DFT results

According to PET-OMat-S (machine-learned potential), Sr2FeO3Cl [#129] (+1.5% [110] uniaxial strain) has a mean atomic volume of 17 Å³/atom. In experiments on unstrained Sr2FeO3Cl (P4/nmm), the volume is 15.72 Å³/atom (diffraction). At the PET-OMat-S (machine-learned potential) level, Ta3VO10 [#6] ((001) in-plane biaxial strain of +2.4%) shows a mean atomic volume of 14 Å³/atom. At the PBE level, ordered SnS0.5Se0.5 [#166] (0.5 GPa) shows a mean atomic volume of 27 Å³/atom. According to PBE+D3(BJ), chalcopyrite AgAlS2 [#122] has a mean atomic volume of 21 Å³/atom. In the lab, it shows a volume of 20.80 Å³/atom (diffraction). At the PBEsol level, MgP2O6 [C2/c] shows a mean atomic volume of 11 Å³/atom. According to PBE+D3(BJ), NbMo2VS8 [#187] has a mean atomic volume of 17 Å³/atom. According to PBEsol, TaNb2N3 [#38] (+4.5% [010] uniaxial strain) has a mean atomic volume of 11 Å³/atom. At the PBEsol level, Sn2SO3 [#166] shows a mean atomic volume of 17 Å³/atom. According to PET-OMAD-S (machine-learned potential), wurtzite GaN [P63mc] (-1% uniaxial strain along [0001]) has a mean atomic volume of 11 Å³/atom. When unstrained GaN (P63mc) is measured, the volume is 11.52 Å³/atom (diffraction). At the PBEsol level, chalcopyrite AgGaS2 (4 GPa) shows a mean atomic volume of 20 Å³/atom. In the lab, AgGaS2 (I-42d) at ambient pressure shows a volume of 21.15 Å³/atom (diffraction). According to PBE, ordered Sc0.5Al0.5N [#115] has a mean atomic volume of 13 Å³/atom. At the WC level, NbS [P-6m2] shows a mean atomic volume of 15 Å³/atom. Experimentally, it has a volume of 15.55 Å³/atom (diffraction).